Calculated properties

compound  symmetry  theory  V/N [Å^3/atom]  experiment
AlIn3PAs3  Pm  DFT (PBEsol)  26.0  -
ordered AlAs0.25P0.75  P-43m  RPBE  21.9  -
WMoS2Te2  Cm  rev-vdW-DF2  22.2  -
CrB-type CaSi  Cmcm  PET-OMat-S (machine-learned potential)  23.8  volume 24.22 Å³/atom (diffraction)
KZnSb  P-6m2  DFT (PBE)  32.7  KZnSb (P63/mmc): volume 31.24 Å³/atom (diffraction)
NaLaHf2O6  I-42m  r2SCAN meta-GGA  13.2  -
Pd2IrNiSi8  P2/m  DFT (PBEsol)  14.9  -
BiSb3Te6  Pm  PET-OMat-S+D3(BJ) (machine-learned potential)  32.4  -